{"formula": "cubic YScZnIn", "sg": "P-43m", "xc": "DFT-LDA", "remark": "doubtful: it includes the strain energy of another functional's geometry", "ΔHf [eV atom⁻¹]": -0.45}
{"formula": "orthorhombic SnO", "sg": "Pmn2_1", "case": "+5.4% shear strain between [001] and [010]", "xc": "r2SCAN meta-GGA", "remark": "doubtful: the differences between the cells may be largely numerical noise or rounding", "effective mass of electrons [m_0]": 0.35}
{"formula": "tetragonal CsMn4O5F", "sg": "P-4m2", "xc": "r2SCAN meta-GGA", "max. atomic spin moment ms [Bohr magnetons]": 4.080}
{"formula": "monoclinic Eu2Pt6Si", "sg": "C2/m", "xc": "HSE06 hybrid DFT", "total magnetic moment per atom [Bohr magnetons per atom]": 1.54}
{"formula": "Sc5PdGa4", "sg": "P4/mmm", "xc": "GGA-PBEsol", "ΔHf [eV atom⁻¹]": -0.70}
{"formula": "Ti5WPt4", "sg": "P4/mmm", "xc": "MACE-MPA-0 (machine-learned potential)", "average volume per atom [Å³ per atom]": 15.9}
{"formula": "CoRu2Sb", "sg": "Fm-3m", "case": "+2% biaxial strain in the (111) plane", "xc": "rVV10", "electronic DOS in a window of about ±0.2 eV centered on the Fermi energy [states/eV per atom]": 1.077, "average band velocity magnitude at EF [10⁵ m/s]": 2.103, "spin polarization ratio near the Fermi energy [%]": -23.96, "max. atomic spin moment ms [Bohr magnetons]": 1.815, "magnetocrystalline anisotropy energy (MAE, easy axis positive) [meV/atom]": -0.047, "magnetocrystalline anisotropy energy density (positive for an easy axis) [MJ/m³]": -0.491}
{"formula": "orthorhombic CoPt2Ni3GeSi5", "sg": "Pmm2", "xc": "MACE-MPA-0 (machine-learned potential)", "average volume per atom [Å³ per atom]": 12.9}
{"formula": "tetragonal Hf2Ir2Co2InGa", "sg": "P-4m2", "xc": "r2SCAN meta-GGA", "average volume per atom [Å³ per atom]": 15.5}
{"formula": "orthorhombic Sc3In2N5", "sg": "Immm", "xc": "GGA-PBEsol", "remark": "without LO-TO splitting", "ω_max(Γ) [cm^-1]": 597}
{"formula": "orthorhombic Ta7W5", "sg": "Cmmm", "xc": "GGA-PBEsol", "electronic DOS in a window of about ±0.4 eV centered on the Fermi energy [states/eV per atom]": 0.822}
{"formula": "tetragonal Ca2PdH4", "sg": "I4/mmm", "xc": "PET-MAD-S 1.6 (machine-learned potential)", "C44 [GPa]": 23.14, "Poisson's ratio from the Hill-averaged bulk and shear moduli": 0.239, "polycrystalline longitudinal sound velocity [km/s]": 4.853, "transverse sound velocity vt of the polycrystalline aggregate [km/s]": 2.843, "Debye characteristic temperature from elastic data [K]": 405.7}
{"formula": "tetragonal Hf2FeIn", "sg": "P4/mmm", "xc": "r2SCAN meta-GGA", "average volume per atom [Å³ per atom]": 18.5}
{"formula": "Ti2Nb5", "sg": "C2/m", "xc": "GGA-PBEsol", "remark": "without LO-TO splitting", "ω_max(Γ) [cm^-1]": 208}
{"formula": "cubic Y2S3", "sg": "Ia-3", "measured": "Y2S3 (P21/m): volume = 23.57 Å³/atom (293 K, diffraction)", "xc": "r2SCAN meta-GGA", "average volume per atom [Å³ per atom]": 25.6}
{"formula": "monoclinic Mg3Si2GeP6", "sg": "C2", "xc": "TASK", "remark": "doubtful", "harmonic mean of the directional hole effective masses [m_0]": 0.792}